Simulation summary

[PBE+U] KCrO2F [P21/m]: magnetization M = 0.40 μB per atom
[BLYP] MgScGaO4 [R3m] (remark: doubtful): harmonic average of the effective mass of holes over crystal directions = 1.484 m₀
[AM05] Ni8GeSi7 [Cm]: calculated electronic band gap = 0.00 eV
[GGA-PBEsol] titanium palladium platinum germanide Ti₄PdPt₃Ge₄ [P4̄3m, #215]: cell parameter a = 5.910 angstrom, ρ = 9.440 g/cm³, mean NN distance = 2.553 angstrom
[GGA-PBE] Zr4Co4BiSb3 [P-43m]: cell parameter a = 6.128 angstrom, ρ = 8.479 g/cm³, mean NN distance = 2.642 angstrom
[rev-vdW-DF2] ordered W₀.₂₅Mo₀.₇₅Te₂ [Pmm2, #25], -1% uniaxial strain along [001]: cell parameter a = 3.543 angstrom, unit cell dimension b = 14.10 angstrom, cell parameter along the c axis = 6.063 angstrom, ρ = 8.184 g/cm³, mean NN distance = 2.725 angstrom, shortest Te–X distance (X in the first shell) = 2.724 angstrom
[GGA-PBEsol] Rh2Al5 [P63/mmc], +0.5% biaxial strain in the (10-10) plane: calculated electronic band gap = 0.00 eV
[GGA-PBE] Sc2PbTiO6 [P4/mmm], on the lattice of Sc2PbHfO6: mean NN distance = 2.148 angstrom, ⟨d⟩ from the Ti site to its 12 NNs = 2.614 angstrom
[GGA-PBEsol] lead tin selenide Pb₄SnSe₅ [I4/mmm, #139], +1.6% biaxial strain in the (001) plane: calculated electronic band gap = 0.00 eV
[GGA-PBE] RbO₄I [F4̄3m, #216] (remark: without LO-TO splitting): highest Γ-point phonon frequency = 801 1/cm; vs experiment: RbO4I (I41/a): highest zone-centre phonon 853.3 cm⁻¹ (powder, 293 K, Raman)
[GGA-PBE] lithium tantalum bismuth nitride Li₂TaBiN₄ [C2/m, #12] (remark: doubtful): mean density of states in a window of roughly ±0.2 eV centred on EF = 0.221 states/eV per atom
[LDA (VWN)] intermetallic MnCo [P6̄m2, #187], +3% uniaxial strain along [0001], other dimensions held: mean density of states in a window of roughly ±0.2 eV centred on EF = 1.395 states/eV per atom, mean Fermi velocity ⟨vF⟩ = 3.095 10⁵ m/s
[GGA-PBEsol] nickel dioxide, nanosheet, -1.5% biaxial strain in its plane: VBM depth below vacuum = 8.17 eV
[GGA-PBEsol] cubic zirconia [Fm3̄m, #225]: mean atomic volume = 10.8 Å³/atom; vs experiment: volume 11.34 Å³/atom (diffraction)
[GGA-PBEsol] yttrium thallium phosphide Y₃TlP₄ [Pm3̄m, #221]: mean atomic volume = 22.3 Å³/atom
[PET-OMAD-S (machine-learned potential)] TiHfCN [P4/mmm, #123], +0.5% biaxial strain in the (001) plane: E(ε) − E(0) = 1.080 meV atom⁻¹, mean in-plane stress (negative in compression) = 3.167 GPa
[GGA-PBEsol] InAuO [Cmme], -3% biaxial strain in the (100) plane, other dimensions held: mean density of states in a window of roughly ±0.2 eV centred on EF = 0.104 states/eV per atom, E(ε) − E(0) = 16.25 meV atom⁻¹, mean in-plane stress (negative in compression) = -4.434 GPa
[r²SCAN] ScGe₂SbTe₅ [P3m1, #156]: calculated smallest valence-to-conduction band gap at the same k-point = 0.360 eV
[SevenNet-l3i5 (machine-learned potential)] Pb2AuTaO6 [Fm-3m]: heat of formation = -1.27 eV per atom
[GGA-PBE] cesium sodium lanthanum fluoride Cs₂NaLaF₆ [Fm3̄m, #225]: mean atomic volume = 20.9 Å³/atom
[LDA] intermetallic MnPdNi₆ [P4/mmm, #123]: mean density of states in a window of roughly ±0.2 eV centred on EF = 1.770 states/eV per atom, electron spin polarization in an energy window around EF = -10.29 %, maximum local spin moment = 2.511 μ_B
[GGA-PBE] ordered Mg₀.₂₅Zn₀.₅Hg₀.₂₅Se [Pmm2, #25], -1% biaxial strain in the (001) plane: E(ε) − E(0) = 1.014 meV atom⁻¹, mean in-plane stress (negative in compression) = -0.575 GPa
[r²SCAN] body-centered cubic magnesium: mean atomic volume = 22.4 Å³/atom; vs experiment: Mg (P63/mmc): volume 23.24 Å³/atom (diffraction)
[r²SCAN] RbC8 [Fddd], at 16 GPa (remark: doubtful): mean density of states in a window of roughly ±0.4 eV centred on EF = 0.155 states/eV per atom